Compound & Symmetry & System & Method & Volume per atom [Å³ per atom] & experiment \\
\hline
Ga2NSb & Pmc21 & - & optPBE-vdW & 19.7 & - \\
CaRh3SiGe & P-6m2 & - & N12 & 16.4 & - \\
tetragonal Zr8SiGe3 & P422 & - & MACE-MPA-0 (machine-learned potential) & 20.0 & - \\
delafossite AgAlO2 & R-3m & -1% biaxial strain in the (0001) plane & PET-OMat-S+D3(BJ) (machine-learned potential) & 10.9 & unstrained AgAlO2 (P63/mmc): volume = 11.09 Å³/atom (diffraction) \\
rhombohedral Ti2InC & R3m & - & PET-OMat-S (machine-learned potential) & 15.2 & - \\
tetragonal In2Ga3N5 & I-4m2 & - & DFT (r2SCAN) & 12.9 & - \\
tetragonal Hf2ZrCN2 & I4mm & - & vdW-DF3-opt1 & 11.9 & - \\
hexagonal Sc3AlO & P6_3/mmc & - & DFT (LDA) & 16.1 & - \\